DFT results

formula & space group & case & method & remark & result & experimental value \\
\hline
CaRuO3 & Pnma & (001) surface, 5.3 Å film & HSE06 & doubtful: it includes the strain energy of another functional's geometry & surface formation energy 1.2 J m⁻² & - \\
AgLaBaS$_{3}$ & Cmcm & Bi$_{S}$ (5-fold site), 1 out of 18 & optB88-vdW & doubtful: it includes the strain energy of another functional's geometry & substitution energy 3.5 eV & - \\
Al$_{5}$Pt$_{2}$Co$_{2}$Ru & Amm2 & - & PET-OMat-S (machine-learned potential) & - & volume 13 A^3/atom & - \\
tungstenite (WS$_{2}$) & P6$_{3}$/mmc & Cd$_{W}$, 1 out of 8 & LDA & doubtful & total magnetic moment per cell 0.165 μ_B; largest local spin magnetic moment μ$_{spin}$ 0.017 μ_B & - \\
MgZn3O4 & C2/m & - & HSEsol & - & calculated E$_{g}$^dir 2.995 eV & MgZn3O4 (alloy, P63mc): band gap = 3.83 eV (film, optical absorption) \\
CoHfSi & P4/nmm & (100) slab, 7.4-Å-thick slab & LDA & doubtful: it includes the strain energy of another functional's geometry & surface formation energy 2.9 J m⁻² & - \\
Ir$_{3}$Nb & Pm$\bar{3}$m & Zn$_{Ir}$, 1 out of 24 & EV93 & - & average DOS within approximately ±0.4 eV of the Fermi level 0.432 states/eV per atom & - \\
Ni$_{2}$WSi$_{3}$ & Pmc2$_{1}$ & - & optPBE-vdW & - & volume 13 A^3/atom & - \\